- LaScBr4Cl2 (space group Pm), -1.5% uniaxial strain along [001]: SCAN (remark: doubtful: the cell may not be fully relaxed) electron effective mass 2.22 m_e
- Zr3Tl (space group Pm-3n): DFT-PBEsol density ρ 9.116 g/cm3, mean nearest-neighbour distance 2.875 Å, lattice parameter a 5.585 Å, avg. NN distance at the Tl site (12 neighbors) 3.122 Å
- tetragonal GeO2: revPBE+D3 formation energy from the elements -1.47 eV/atom; vs experiment: formation enthalpy = -580 kJ/mol (α, tetragonal)
- rhombohedral In2O3, +3% uniaxial strain along [0001], other dimensions held: DFT-PBE (remark: doubtful) directional harmonic mean hole mass ⟨1/mh*⟩⁻¹ 1.577 m_e
- ordered Ga0.75Al0.25N (space group Pm), -1.5% biaxial strain in the (001) plane: PET-MAD-S 1.6 (machine-learned potential) strain energy 6.400 meV per atom, mean in-plane stress σ∥ (positive = tensile) -6.197 GPa
- ZrSSe (space group P3m1): PBE+D3(BJ) c33 49.26 GPa, c44 14.00 GPa
- orthorhombic FeTe2, -2% uniaxial strain along [010]: DFT-PBEsol theoretical E_gap 0.00 eV; vs experiment: unstrained FeTe2 (marcasite, Pnnm): band gap = 0.92 eV (polycrystal, thermal gap, from data above 600 K)
- Ca4Fe6O13 (space group Fmm2): DFT-r2SCAN net spin moment 0.00 Bohr magnetons per atom
- Cu2PtO2 (space group C2/c): DFT-PBEsol density ρ 9.677 g/cm3, mean nearest-neighbour distance 1.854 Å, lattice parameter a 6.254 Å, cell parameter along the b axis 8.505 Å, unit cell dimension c 5.438 Å, angle between the a and c axes of the conventional cell 122.8 °
- tetragonal ZrO2, -1.6% uniaxial strain along [100]: rSCAN theoretical minimum direct band gap 4.721 eV; vs experiment: ZrO2 (tetragonal, P42/nmc): smallest direct gap = 5.87 eV (film, nanostructure, 5 nm layers in Al2O3 nanolaminate, Al2O3 absorption subtracted, optical transmission and reflection)
- La4CuInO8 (space group C2/m): DFT-PBEsol avg. NN distance at the In site (4 neighbors) 2.089 Å
- ordered InP0.8As0.2 (space group R3m), +2.25% shear strain between [0001] and [1-100]: DFT-r2SCAN directional harmonic mean hole mass ⟨1/mh*⟩⁻¹ 0.150 m_e, strain energy 1.124 meV per atom, shear stress 0.623 GPa
- cubic BaZrO3 (space group Pm-3m), +2.25% uniaxial strain along [001]: DFT-PBE (remark: doubtful) directional harmonic mean hole mass ⟨1/mh*⟩⁻¹ 1.280 m_e
- KNaNiF4 (space group I4mm), +2% uniaxial strain along [110]: DFT-PBEsol mean lateral strain ε_lat -0.661 %
- WTeO6 (space group P4/mbm): DFT-PBEsol theoretical E_gap 0.68 eV
- Cd7S3Se2Te2 (space group Imm2): PBEsol+D3(BJ) (remark: doubtful: it includes the strain energy of another functional's geometry) formation energy from the elements -0.44 eV/atom
- Mo3ReS8 (space group P-6m2): PBE+D3(BJ) formation energy from the elements -0.86 eV/atom
- PbGeCl4 (space group R-3m): DFT-PBE V/N 26.7 Å^3/atom
- pyrochlore Y2Mn2O7, no spin: DFT-PBEsol lattice parameter a 9.794 Å, density ρ 5.652 g/cm3, mean nearest-neighbour distance 1.944 Å; vs experiment: Y2Mn2O7 (Fd-3m): a = 9.901 Å (powder)
- In3AlPSb3 (space group R3m): DFT-PBEsol density ρ 6.517 g/cm3, mean nearest-neighbour distance 2.846 Å, lattice parameter a 3.952 Å, unit cell dimension c 43.39 Å, avg. NN distance at the P site (6 neighbors) 2.692 Å
- Ga3SbAs2 (space group P3m1): PET-MAD-S 1.6 (machine-learned potential) V/N 24.8 Å^3/atom
- ordered Ta0.75Nb0.25Ru (space group I4/mmm), at 4 GPa: DFT-PBE relative change in volume ΔV/V0 -1.590 %
- PbHg5S2Se4 (space group Cm): DFT-PBEsol avg. NN distance at the Hg site (4 neighbors) 2.636 Å
- La5CrSn3 (space group P63/mcm): DFT-PBE formation energy from the elements -0.45 eV/atom
- ThMn2 (space group P6_3/mmc), spins alternating (11-20) planes: DFT-PBEsol V/N 16.4 Å^3/atom
- AlGaAs2 (space group P3m1), on the lattice of AlGaP2: DFT-PBEsol wavenumber of the lowest-lying optical phonon at the Brillouin zone centre (negative if imaginary) 37.96 cm-1
- B2NP (space group P-6m2): GLLB-SC theoretical E_gap 0.71 eV
- MgFeF4 (space group Cmmm): DFT-PBEsol Hill-averaged shear modulus GH 32.99 GPa, Young's modulus E in the Hill approximation 89.63 GPa, maximum spin magnetic moment on a single atom 3.575 μ_B
- PdPt5Ge3 (space group Amm2), at 12 GPa: PET-MAD-S 1.6 (machine-learned potential) V/N 14.6 Å^3/atom
- rhombohedral GaLaO3 (space group R-3c), +2.4% biaxial strain in the (0001) plane, other dimensions held: DFT-r2SCAN strain energy 18.50 meV per atom, mean in-plane stress σ∥ (positive = tensile) 9.958 GPa
- AlBNAs (space group P-6m2), +1% biaxial strain in the (0001) plane: DFT (LDA) (remark: doubtful) directional harmonic mean hole mass ⟨1/mh*⟩⁻¹ 0.224 m_e
- HfSSe (space group P3m1): DFT-HSE06 theoretical minimum direct band gap 2.391 eV